At the PBE0@PBE level, the (010) surface of InGa5As6 [Cm] (6.1 Å film) shows a calculated energy gap of 1.42 eV.
According to PBE+D3(BJ), Mo2W2S5Se3 [Cm, monoclinic] has a unit-cell edge length a of 12.46 angstrom, a unit-cell edge length b of 3.204 angstrom, a cell parameter along the c axis of 11.08 angstrom, a density ρ of 7.251 g/cm^3, a mean nearest-neighbour distance of 2.431 angstrom and an angle between the a and c axes of the conventional cell of 97.84 degrees.
According to HSE06, As-site Sn in Mg2CaAs2 [P-3m1, trigonal] (1 out of 12) (remark: doubtful) has a total spin moment ms of the cell of 0.500 Bohr magnetons and a largest local magnetic moment (spin contribution) of 0.116 Bohr magnetons.
At the PBEsol level, O-site N (site 1 of 2) in In2Cu3ScO6 [C2/m, monoclinic] (1 out of 18) shows a unit-cell edge length a of 5.671 angstrom, a unit-cell edge length b of 9.839 angstrom, a cell parameter along the c axis of 6.046 angstrom, a mean nearest-neighbor distance dNN of the dopant site of 1.780 angstrom and a change in average atomic volume of 0.143 %.
At the PET-MAD-S 1.6 (machine-learned potential) level, Al4Cd2Se3S5 [Cm, monoclinic] shows an aggregate shear-wave velocity VS of 2.790 km s⁻¹ and an elastic Debye temperature θD of 338.9 K.
According to PBEsol, Bi-site Ge (site 2 of 2) in TiBi2NiS6 [R3, rhombohedral] (1 out of 8) (remark: not the ground state) has a unit-cell edge length a of 6.510 angstrom, a cell parameter along the c axis of 16.40 angstrom, an average nearest-neighbor distance at the 6-coordinate dopant site of 2.578 angstrom and a change in average atomic volume of -1.403 %.
At the HSE06 level, an ultrathin sheet of Zr3SeS5 shows a calculated energy gap of 1.75 eV.
According to PBEsol, rock-salt scandium(III) nitride has a volume of 11.2 Å^3/atom. In experiments on it, the volume is 11.46 Å³/atom (diffraction).